DFT results

Within HSE06, BaSr3SnGe3 in Pmm2 is found to have a K_0 of 37 GPa. monoclinic BiAg3S2Te2 in C2, no. 5 was studied in r²SCAN, where its ρ equals 6.075 g/cc, its mean distance to the closest neighbouring atom equals 2.586 Å, its length of lattice vector a equals 13.59 Å, its length of lattice vector b equals 6.106 Å, its lattice parameter c equals 6.250 Å and its conventional unit cell angle β equals 116.1 deg. Within HSE06, layered perovskite TiSr2O4 is found to have a calculated smallest direct gap of 3.699 eV. cubic HfMg4GeO8 in F-43m, no. 216 was studied in BLYP, where its mean atomic volume equals 11.4 A^3/atom. Within OFR2, TiPtGe in P-6m2 is found to have a mean atomic volume of 15.2 A^3/atom. Within PBEsol, tetragonal InKH2F4 in I422, no. 97 is found to have a hole effective mass (harmonic mean over directions) of 0.887 m_0. hexagonal NaO in P63/mmc, no. 194 (at 1.5 GPa) was studied in r²SCAN, where its length of lattice vector a equals 3.656 Å, its lattice parameter c equals 8.197 Å, its ρ equals 2.730 g/cc, its mean distance to the closest neighbouring atom equals 1.952 Å, its minimum first-shell distance around O equals 1.547 Å and its longest O–neighbour distance in the first coordination sphere equals 1.547 Å. Experiment gives NaO (P-62m) at ambient pressure a density of 2.61 g/cm³. Within r²SCAN+D3(BJ)-ATM, monoclinic TiMg2GeO6 in C2/m, no. 12 is found to have an orientationally averaged electronic relative permittivity ε_r,∞ of 4.412 and a mean long-wavelength refractive index of 2.100. Ag3Ga in Pm-3m was studied in vdW-DF3-opt1, where its lowest ω_opt(Γ) (< 0 if imaginary) equals 87.53 cm⁻¹. rhombohedral Zn2Mg2BeTe5 in R3m, no. 160 was studied in HSE06, where its mean atomic volume equals 29.4 A^3/atom. Within r²SCAN+rVV10, tetragonal GaRu8 in I4/mmm, no. 139 is found to have a mean atomic volume of 13.6 A^3/atom. tetragonal ordered Cd0.6Hg0.4S in I-4m2, no. 119 was studied in r²SCAN, where its length of lattice vector a equals 4.177 Å, its lattice parameter c equals 29.39 Å, its ρ equals 5.820 g/cc and its mean distance to the closest neighbouring atom equals 2.549 Å. cubic Ru4NiCo3 in Im-3m, no. 229 (on the lattice of Co3NiMn4) was studied in PBEsol (remark: without LO-TO splitting), where its top zone-centre optical mode equals 313 cm⁻¹. hexagonal Cu5Au in P-62m, no. 189 was studied in PET-OMat-S (machine-learned potential), where its lowest ω_opt(Γ) (< 0 if imaginary) equals 86.01 cm⁻¹. alpha-ThSi2-type LaGe2 was studied in r²SCAN, where its lowest ω_opt(Γ) (< 0 if imaginary) equals 59.47 cm⁻¹. Within r²SCAN, tetragonal CuPdHf4 in P4/mmm, no. 123 is found to have a room-temperature resistivity of 32.0 micro-ohm cm. monoclinic ZrSrO3 in C2/m, no. 12 was studied in SCAN+rVV10, where its mean atomic volume equals 15.2 A^3/atom. Experiment gives ZrSrO3 (Pnma) a volume of 13.79 Å³/atom (diffraction). Within PBEsol, fcc Sr is found to have a length of lattice vector a of 5.921 Å, a ρ of 2.803 g/cc, a mean distance to the closest neighbouring atom of 4.187 Å and an average bond length from Sr to its 12 closest atoms of 4.187 Å. Experimentally, Sr (Fm-3m) has a = 6.085 Å (α, fcc) and a density of 2.64 g/cm³ (298 K). hexagonal NiLi5 in P-62m, no. 189 (on the lattice of Li5Pd) was studied in r²SCAN, where its lowest ω_opt(Γ) (< 0 if imaginary) equals 109.9 cm⁻¹. Within HISS, trigonal CdLiRbF6 in P312, no. 149 (remark: doubtful: a missing or small moment may come from starting with too little spin, or none) is found to have a N(E) within ~0.2 eV of E_F of 0.940 states/eV per atom. Within HSE06, rhombohedral ZnK4Sb2 in R-3m, no. 166 (remark: doubtful) is found to have a hole effective mass (harmonic mean over directions) of 1.538 m_0. tetragonal AgIrHf4 in P4/mmm, no. 123 was studied in PBEsol, where its N(E) within ~0.4 eV of E_F equals 0.588 states/eV per atom and its highest zone-center phonon frequency of the computed cell equals 176.8 cm⁻¹. Within HISS, Ti6AlInN2 in Fm-3m is found to have a N(E) within ~0.4 eV of E_F of 0.726 states/eV per atom, a highest zone-center phonon frequency of the computed cell of 623.3 cm⁻¹ and an E_mix (ref. Ti3InN and Ti3AlN, both Pm-3m) of 8.427 meV/atom. monoclinic VLiO3 in Cm, no. 8 was studied in RPA@r²SCAN, where its formation energy from the elements equals -2.34 eV atom⁻¹. Within PBEsol+D3, orthorhombic Al3PSb2 in Imm2, no. 44 (+4.5% biaxial strain in the (001) plane) is found to have a mean atomic volume of 26.8 A^3/atom. rhombohedral SnSe2 in R-3m, no. 166 was studied in RPA@r²SCAN, where its energy relative to the 1T phase equals 3.78 meV/atom. Within MACE-MPA-0 (machine-learned potential), orthorhombic GeAl2O4 in Ama2, no. 40 is found to have a mean atomic volume of 14.5 A^3/atom. rhombohedral ZrLa2CaO6 in R-3, no. 148 was studied in RPA@r²SCAN (remark: doubtful: it includes the strain energy of another functional's geometry), where its formation energy from the elements equals -3.56 eV atom⁻¹. orthorhombic IrVO4 in Cmmm, no. 65 was studied in PBEsol, where its mean atomic volume equals 10.1 A^3/atom. BaAgCl6 in R-3m was studied in HSE06, where its formation energy from the elements equals -0.96 eV atom⁻¹. Within r²SCAN, TiTa2W3 in P-3m1 is found to have a formation energy from the elements of -0.04 eV atom⁻¹. Within PET-OMAD-S (machine-learned potential), InAl3N2As2 in P3m1 is found to have a lowest ω_opt(Γ) (< 0 if imaginary) of 52.22 cm⁻¹.